Computed values

Ru₂SeS₃ [P2₁, #4], temperature: 300 by r²SCAN => κL along c at room temperature (r2SCAN-BTE) 19.82 W m⁻¹ K⁻¹, relative increase in r²SCAN κ_lat at room temperature on removing phonon-isotope scattering 5.5 %
Ca3N2 [C2/m], temperature: 300 by r²SCAN => κL along c at room temperature (r2SCAN-BTE) 2.37 W m⁻¹ K⁻¹
Rb₂CdGeTe₄ [I-42m, #121], temperature: 300 by r²SCAN+rVV10 => κL along c at room temperature (r2SCAN-BTE) 1.37 W m⁻¹ K⁻¹
gallium arsenate [Cmmm, #65], temperature: 300, grain: 20 by r²SCAN => κL along c at room temperature (r2SCAN-BTE) 41.03 W m⁻¹ K⁻¹
Li₂BeSiS₄ [I-42m, #121], temperature: 300 by r²SCAN => κL along c at room temperature (r2SCAN-BTE) 14.65 W m⁻¹ K⁻¹
Ga₃AsSe₃ [R3m, #160], temperature: 300 by r²SCAN+rVV10 => κL along c at room temperature (r2SCAN-BTE) 10.66 W m⁻¹ K⁻¹
CsZnAlAs2 [I-4m2], temperature: 300 by r²SCAN => κL along c at room temperature (r2SCAN-BTE) 1.31 W m⁻¹ K⁻¹
cubic zinc indium sulfide [Fd-3m, #227], temperature: 300, grain: 20 by r²SCAN+rVV10 => κL along c at room temperature (r2SCAN-BTE) 7.24 W m⁻¹ K⁻¹
MgNb₆O₁₆ [P1, #1], temperature: 300 by r²SCAN => κL along c at room temperature (r2SCAN-BTE) 4.07 W m⁻¹ K⁻¹
magnesium nitride [R-3c, #167], temperature: 300 by r²SCAN => κL along c at room temperature (r2SCAN-BTE) 17.35 W m⁻¹ K⁻¹
GeAsTe [Pnna, #52], temperature: 300 by r²SCAN+rVV10 => κL along c at room temperature (r2SCAN-BTE) 0.54 W m⁻¹ K⁻¹
BeGeB₂N₄ [I-42m, #121], temperature: 300 by r²SCAN => κL along c at room temperature (r2SCAN-BTE) 123.42 W m⁻¹ K⁻¹
CdIn₂SnP₄ [I-42m, #121], temperature: 300 by r²SCAN => κL along c at room temperature (r2SCAN-BTE) 27.48 W m⁻¹ K⁻¹
tin sesquiselenide [Pnma, #62], temperature: 300 by r²SCAN+rVV10 => κL along c at room temperature (r2SCAN-BTE) 0.48 W m⁻¹ K⁻¹
Mg₂NbO₂F₃ [Pmn2₁, #31], temperature: 300 by r²SCAN => κL along c at room temperature (r2SCAN-BTE) 10.75 W m⁻¹ K⁻¹
VReS₄ [Pmma, #51], temperature: 300 by r²SCAN+rVV10 => κL along c at room temperature (r2SCAN-BTE) 55.16 W m⁻¹ K⁻¹
ZrSnO4 [Cmmm], temperature: 300, grain: 20 by r²SCAN => κL along c at room temperature (r2SCAN-BTE) 30.27 W m⁻¹ K⁻¹
thortveitite-type yttrium disilicate, temperature: 300 by r²SCAN => κL along c at room temperature (r2SCAN-BTE) 8.29 W m⁻¹ K⁻¹ [measured: thermal conductivity = 5.4 W/(m K) (295 K)]
LiCd₅As₃Se [Ibca, #73], temperature: 300 by r²SCAN+rVV10 => κL along c at room temperature (r2SCAN-BTE) 0.42 W m⁻¹ K⁻¹
stannite-type CuZn₂GaSe₄, temperature: 300 by r²SCAN+rVV10 => κL along c at room temperature (r2SCAN-BTE) 10.41 W m⁻¹ K⁻¹
Cs₅TlSc₂(BO₃)₄ [P1, #1], temperature: 300 by r²SCAN => κL along c at room temperature (r2SCAN-BTE) 0.41 W m⁻¹ K⁻¹
AcRh3O6 [C2/m], temperature: 300 by r²SCAN => κL along c at room temperature (r2SCAN-BTE) 10.30 W m⁻¹ K⁻¹
cobalt sulfarsenide [Pca2₁, #29], temperature: 300 by r²SCAN+rVV10 => κL along c at room temperature (r2SCAN-BTE) 34.83 W m⁻¹ K⁻¹
In₂Al₂GeTe₄ [C2, #5], temperature: 300 by r²SCAN+rVV10 => κL along c at room temperature (r2SCAN-BTE) 4.37 W m⁻¹ K⁻¹
thulium oxide [R-3c, #167], temperature: 300 by r²SCAN => κL along c at room temperature (r2SCAN-BTE) 14.37 W m⁻¹ K⁻¹ [measured: Tm2O3 (Ia-3): thermal conductivity = 9.64 W/(m K) (300 K)]
hafnium germanate [I4₁/a, #88], temperature: 300 by r²SCAN => κL along c at room temperature (r2SCAN-BTE) 9.65 W m⁻¹ K⁻¹, phonon thermal conductivity divided by linear expansion coefficient at room temperature from r2SCAN 2.63 MW/m
AlMoO4 [C2/m], temperature: 300 by r²SCAN => κL along c at room temperature (r2SCAN-BTE) 22.40 W m⁻¹ K⁻¹
cristobalite-type BAsO4 [I-4], temperature: 300, grain: 20 by r²SCAN => κL along c at room temperature (r2SCAN-BTE) 37.35 W m⁻¹ K⁻¹
BeSiP₂ [Pna2₁, #33], temperature: 300 by r²SCAN => κL along c at room temperature (r2SCAN-BTE) 98.99 W m⁻¹ K⁻¹
LiGaGeSi₄As₂ [R3m, #160], temperature: 300 by r²SCAN+rVV10 => κL along c at room temperature (r2SCAN-BTE) 5.34 W m⁻¹ K⁻¹
GaSnSbO₆ [P4₂nm, #102], temperature: 300 by r²SCAN => κL along c at room temperature (r2SCAN-BTE) 27.98 W m⁻¹ K⁻¹
Ga₃Al₅O₁₂ [Cm, #8], temperature: 300 by r²SCAN => κL along c at room temperature (r2SCAN-BTE) 16.35 W m⁻¹ K⁻¹